Within DD-PBE0, the Cd_{Zn} defect (site 4 of 4) in monoclinic MgZn2O3 (Pm) (1 in 16) is found to have a theoretical widest gap near the Fermi level of 3.867 eV and a theoretical gap between filled and empty levels of 3.867 eV. Experiment gives MgZn2O3 (alloy, P63mc) a band gap of 3.99 eV (film, optical transmission).

trigonal Cd2OS (P3m1) was studied in hybrid DFT (HSE06), where its theoretical widest gap near the Fermi level equals 0.494 eV and its theoretical gap between filled and empty levels equals 0.494 eV.

Within AM05, orthorhombic Rb2TlBr3 (Immm) (remark: doubtful: it includes the strain energy of another functional's geometry) is found to have an energy of formation of -1.7 eV per atom.

Tl3GaS4 (I422) was studied in DFT (r2SCAN), where its volume equals 25 Å³ per atom.

Within DFT-LDA, the Nb_{Co} defect in L12 CoPt3 (25% Nb) is found to have a density of states within about 0.4 eV of the Fermi level of 1.296 states/eV per atom, a spin polarisation near the Fermi level of -44.75 %, a net spin moment of the cell of 8.498 μB and a largest spin moment on one atom of 2.013 μB.

Within DFT (r2SCAN), tetragonal MgCdIr2Rh2Al2 (P-4m2) is found to have a theoretical band gap of 0.0 eV.

hexagonal Tl3PO4 (P63) was studied in DFT-LDA (remark: doubtful: it includes the strain energy of another functional's geometry), where its energy of formation equals -1.7 eV per atom.

Within HISS, the (110) face of monoclinic Ag8In3 (C2/m) (11.2 Å film) is found to have a work function of 4.0 eV.

hexagonal CoNi (P-6m2) was studied in DFT (PBEsol), where its lattice constant a equals 2.450 Å, its lattice constant c equals 3.990 Å, its density equals 9.421 g/cm³, its mean distance to the nearest neighbour equals 2.445 Å and its mean distance from Ni to its 12 nearest neighbours equals 2.447 Å.

rhombohedral V3InO6 (R3) was studied in hybrid DFT (HSE06), where its net moment equals 0.6 μB per atom.

Within r2SCAN+SOC, the (010) face of monoclinic PtPdIn (C2/m) (8.2 Å film) is found to have a theoretical band gap of 0.0 eV.

The Sn_{Al} defect (site 1 of 4) in trigonal NiCu5Al4 (P3m1) (8.33% Sn) was studied in HSE12s (remark: doubtful), where its net spin moment of the cell equals 3.996 μB.

Within DFT (r2SCAN), the (100) face of tetragonal Ti2In3 (P4/m) (10.1 Å film) is found to have a density of states within about 0.2 eV of the Fermi level of 0.806 states/eV per atom.

Within DFT-LDA, the Br_{At} defect (2-fold site) in a sheet of LaAt3 (1 in 24) is found to have an electron affinity of 4.0 eV.

Sc3CuAl2 (P4/mmm) was studied in DFT (r2SCAN), where its energy of formation equals -0.4 eV per atom.

Within DFT (r2SCAN), the Br_{O} defect (next to 6 Ba) in tetragonal Ba3SiO5 (I4/mcm) (1 in 20) is found to have a lattice constant a of 7.436 Å, a lattice constant c of 11.40 Å, a mean distance from the doped site to its 6 nearest neighbours of 3.046 Å and a change in volume per atom of 4.961 %.

A neutral La vacancy (next to 3 Ag and 10 Mg) in Mg4La2PtAg (Amm2) (32-atom cell) was studied in EV93, where its density of states within about 0.4 eV of the Fermi level equals 0.601 states/eV per atom.

Within PET-MAD-S 1.6 (machine-learned potential), cubic CaAg4Bi (F-43m) is found to have a volume of 21 Å³ per atom.

Within r2SCAN+rVV10, the (101) surface of Ti3Ru2 (P4/mmm) (9.0 Å film) is found to have a density of states within about 0.2 eV of the Fermi level of 0.742 states/eV per atom.

As substituting for S (next to 5 Gd) in GdS2 (P21/c) (1 in 16) was studied in DFT (PBEsol), where its net spin moment of the cell equals 55 μB and its largest spin moment on one atom equals 6.918 μB.

The Bi_{i}^{×} defect in rhombohedral InBiSe2 (R3m) (28-atom cell, from the pure elements) was studied in hybrid DFT (HSE06) (remark: doubtful: it includes the strain energy of another functional's geometry), where its defect formation energy equals 1.2 eV.

A neutral Li-on-Al antisite in Li2PtAl (F-43m) (64-atom cell) was studied in DFT (r2SCAN) (remark: doubtful), where its density of states within about 0.4 eV of the Fermi level equals 0.327 states/eV per atom.

Within DFT (r2SCAN), the V_{Ni}^{×} defect in tetragonal Ni2HfGe2 (I4/mmm) (25-atom cell) is found to have a density of states within about 0.4 eV of the Fermi level of 0.544 states/eV per atom.

Within r2SCAN+D4+SOC, the V_{Bi}^{×} defect (site 2 of 2) in rhombohedral La8Bi4SbTe3 (R-3m) (32-atom cell) is found to have a density of states within about 0.4 eV of the Fermi level of 0.522 states/eV per atom.

Within DFT (r2SCAN), the (100) face of tetragonal Au3InSb2 (I4/mmm) (5.9 Å film) is found to have a surface energy of 0.6 J/m².

The Ge_{C} defect (next to 6 Hf) in rhombohedral Hf2Nb2WC5 (R3m) (1 in 20) was studied in MACE-MPA-0 (machine-learned potential), where its substitution energy equals 3.8 eV.

The (10-11) face of AlB2-type VB2 (P6/mmm) (11.7 Å film) was studied in DFT (PBEsol), where its density of states within about 0.2 eV of the Fermi level equals 0.354 states/eV per atom.

Within hybrid DFT (HSE06), orthorhombic KNaS (Pnma) is found to have a theoretical widest gap near the Fermi level of 3.576 eV and a theoretical gap between filled and empty levels of 3.576 eV.

Within hybrid DFT (HSE06), orthorhombic Sr2La2O5 (Cmce) is found to have a theoretical widest gap near the Fermi level of 4.966 eV and a theoretical gap between filled and empty levels of 4.966 eV.

The (001) face of orthorhombic TaCo2B4 (Immm) (6.2 Å film) was studied in r2SCAN+rVV10, where its surface energy equals 3.1 J/m².

Within DFT (r2SCAN), the I_{Te} defect (next to 4 Zn) in monoclinic Mg2Zn4Se3Te3 (Cm) (1 in 9) is found to have a theoretical widest gap near the Fermi level of 1.806 eV and a theoretical gap between filled and empty levels of 0.000 eV.

Within PET-OMat-S (machine-learned potential), Sc4SbTe2S2 (C2/m) is found to have an energy of formation of -1.4 eV per atom.